With PET-OMAD-S (machine-learned potential), we obtain for YLuH2O2S2 (space group Pm) (+2.4% biaxial strain in the (001) plane) a V/N of 15 A^3/atom.
Calculations on Hf2O8TiZr (space group P-42m) with r²SCAN yield a V/N of 11 A^3/atom.
With HSE06, we obtain for Ag7Zn3 (space group C2/m) (-1% (001) biaxial strain) a V/N of 17 A^3/atom.
Calculations on K2NaNF6 (space group Fm-3m) with r²SCAN yield a V/N of 13 A^3/atom.
Calculations on CoNb2Zn (space group P4/mmm) with rMS-RPBEl yield a V/N of 15 A^3/atom.
With PET-OMat-S (machine-learned potential), we obtain for In5AlN4P2 (space group P3m1) (-1% uniaxial strain along [11-20]) a V/N of 18 A^3/atom.
With PBEsol, we obtain for CdH12O9Te (space group R3) a V/N of 9 A^3/atom.
With r²SCAN, we obtain for YNiIn5 (space group P4/mmm) a V/N of 22 A^3/atom.
In the lab, CdCu2Se4Sn (I-42m) shows a volume of 24.26 Å³/atom (diffraction). With PBEsol, we obtain for CdCu2Se4Sn (space group Aem2) a V/N of 24 A^3/atom.
Calculations on MgO2Sr (space group Cmcm) with r²SCAN yield a V/N of 14 A^3/atom.
Calculations on Al2N4SnZn (space group Pm) (ordered Pm structure with 46% unlike-atom pairs) with HSE06 yield a V/N of 12 A^3/atom.
Calculations on N3Cl (space group Cmc21) (at 4 GPa) with r2SCAN+D3(BJ) yield a V/N of 14 A^3/atom.
With HISS, we obtain for CoTa (space group Pnma) a V/N of 14 A^3/atom.
In the lab, unstrained N4Si3 (P63/m) shows a volume of 10.39 Å³/atom (150 K, diffraction). Calculations on spinel N4Si3 (+3% (111) biaxial strain) with PBEsol yield a V/N of 9 A^3/atom.
Calculations on Re3Si (space group Fm-3m) with LDA yield a V/N of 14 A^3/atom.
Calculations on Ga2Mn2Y (space group I4/mmm) with LDA (remark: not the ground state) yield a V/N of 16 A^3/atom.
Calculations on SrMgPt2Si2 (space group P-3m1) with PBEsol yield a V/N of 19 A^3/atom.
With BEEF-vdW, we obtain for Hg4Se2Te5Zn3 (space group R3m) a V/N of 33 A^3/atom.
Calculations on F2H3NOSSi (space group P-1) (at a pressure of 0.5 GPa) with r2SCAN+D3(BJ) yield a V/N of 13 A^3/atom.
With r2SCAN+D3(BJ), we obtain for ZrSn3S5Te3 (space group P3m1) (at 1.5 GPa) a V/N of 25 A^3/atom.
Calculations on Co6GaAl5 (space group Cmmm) (+0.5% biaxial strain in the (001) plane) with HSE06 yield a V/N of 11 A^3/atom.
With r²SCAN, we obtain for CuIn5Ni2 (space group Imm2) (at a pressure of 16 GPa) a V/N of 17 A^3/atom.
With MEAM (force field), we obtain for L12 FePd3 (under uniaxial strain of -0.8% in the [110] direction) a V/N of 14 A^3/atom.
With r²SCAN, we obtain for B1 NpSe a V/N of 25 A^3/atom.